Simulation summary

## SnTaBa2O6 (P4/mmm)
GGA-PBEsol results
remark: doubtful
mean density of states in a window of roughly ±0.4 eV centred on EF: 0.130 states/eV per atom

## WGeSi (I4mm), (100) surface, 8.1 Å film
GGA-PBE results
remark: doubtful: it includes the strain energy of another functional's geometry
surface energy: 2.22 J m-2

## Sb2Te3 (R-3m), free-standing 2D crystal, number of layers: 3
LDA results
electron affinity: 4.61 eV

## Si3CGe2 (P3m1), (11-20) face, 7.2 Å thick layer
LDA results
average nearest-neighbor distance: 2.125 Å
film thickness (nucleus to nucleus): 6.759 Å
minimum atomic pair distance r_min: 1.809 Å

## InGaN2 (P3m1), (11-20) surface, 8.4 Å film
PBE+D4 results
E_vac − E_VBM: 5.42 eV

## orthorhombic NiGe (Pnma), (001) surface, 11.7 Å film
GGA-PBE results
mean density of states in a window of roughly ±0.2 eV centred on EF: 0.504 states/eV per atom

## PtSnSe4 (Imma), point defect Fe_Pt, 1 of 4 replaced
r²SCAN results
remark: doubtful
substitutional energy: 1.23 eV

## Ga2PAs (P3m1), (11-20) face, 5.9 Å thick layer
HSE06@PBE results
computed band gap: 1.51 eV
observed: bulk GaP0.5As0.5 (alloy, F-43m): band gap = 2.05 eV

## HfPbO3 (P4mm)
GGA-PBE results
average ε∞: 5.968
long-wavelength index of refraction (isotropic average): 2.443
birefringence (ne − no): -0.075

## orthorhombic Ca2Ge
LDA results
computed Eg^dir: 0.310 eV

## ZnGeN2 (R-3m), point defect Li_Zn, 1 of 7 replaced
r²SCAN results
computed largest energy gap near the Fermi level: 1.698 eV
computed ε(lowest unoccupied) − ε(highest occupied): 0.000 eV
observed: undoped ZnGeN2 (Pna21): band gap = 3.2 eV (powder, diffuse reflectance at room temperature)

## SnGe (Pmma)
GGA-PBE results
remark: doubtful: it includes the strain energy of another functional's geometry
heat of formation: 0.07 eV atom⁻¹

## Zn4MgO5 (I-4), (100) face, 14.4 Å thick layer
r²SCAN results
E_vac − E_VBM: 6.18 eV

## B2 TiRu (Pm-3m), Zr substituting for Ti, 1 in 16
r²SCAN results
remark: doubtful
substitutional energy: 0.57 eV

## Al2NP (R3m), point defect V_Al[0] (4-fold site), biaxially strained by -1.5% in the (0001) plane (ordered-cell indices), supercell of 28 atoms, chemical potentials of the pure elements
GGA-PBEsol results
defect formation enthalpy ΔHf: 1.00 eV

## GaScN2 (P3m1), (11-20) face, 5.0 Å thick layer
GGA-PBEsol results
electron affinity: 2.91 eV

## Ni4Pd (C2/m)
GGA-PBEsol results
minimum atomic pair distance r_min: 2.422 Å

## Ti2CN (Amm2)
GGA-PBEsol results
mean density of states in a window of roughly ±0.4 eV centred on EF: 0.304 states/eV per atom

## Nb4K2RbCsO12 (I4/mmm)
r²SCAN results
ρ: 5.420 g/cm^3
average nearest-neighbor distance: 2.183 Å
lattice constant a: 8.079 Å
unit cell dimension c: 8.074 Å
mean interatomic distance between rubidium and its 12 nearest neighbouring atoms: 2.856 Å
mean interatomic distance between cesium and its 12 nearest neighbouring atoms: 2.886 Å

## Hf3S5Se (R3), free-standing 2D crystal, number of layers: 3
PBE+D3(BJ) results
harmonic mean of the directional hole effective masses: 0.253 m_0

## Ru3Mo (P6_3/mmc)
GGA-PBE results
mean density of states in a window of roughly ±0.2 eV centred on EF: 1.018 states/eV per atom

## CrB-type CaSi
WC results
mean density of states in a window of roughly ±0.2 eV centred on EF: 0.460 states/eV per atom
⟨vF⟩: 3.738 10⁵ m/s

## Zn3S2Se (P3m1), (11-20) face, 3.9 Å thick layer
GGA-PBEsol results
surface energy: 0.39 J m-2

## TiO2-II (Pbcn), point defect V_O[0], oxygen-rich, 24 atoms/cell
r²SCAN results
defect formation enthalpy ΔHf: 5.91 eV

## Ba4Sr, (100) film, about 11 Å thick ({210} on the underlying cubic axes), with La for the outermost Ba
PW91 results
mean density of states in a window of roughly ±0.2 eV centred on EF: 1.730 states/eV per atom

## PbGaIr2 (P-6m2), (11-20) face, 3.9 Å thick layer
PET-OMat-S (machine-learned potential) results
surface energy: 0.83 J m-2

## GaIn2N3 (P6_3mc), point defect O_N (next to 1 Ga and 3 In), 1 of 18 replaced
GGA-PBE results
remark: doubtful: it includes the strain energy of another functional's geometry
substitutional energy: -2.36 eV

## FeNiGe2 (Pmn21), (010) surface, 5.5 Å film
GGA-PBEsol results
remark: doubtful
surface energy: 2.50 J m-2

## ReMoW2S8, sheet
r²SCAN results
computed band gap: 0.00 eV

## HgCd3S3Se (P3m1)
PET-OMat-S+D3(BJ) (machine-learned potential) results
bulk modulus K: 55 GPa

## SnO2, point defect P_O in a sheet, doped with 4.17% phosphorus
r²SCAN results
net spin magnetisation per cell: 1 Bohr magnetons
highest spin magnetic moment among all atomic sites: 0.327 Bohr magnetons

## Al2CuNi (P4/mmm), (110) face, 4.1 Å thick layer
WC results
remark: doubtful: it includes the strain energy of another functional's geometry
surface energy: 1.46 J m-2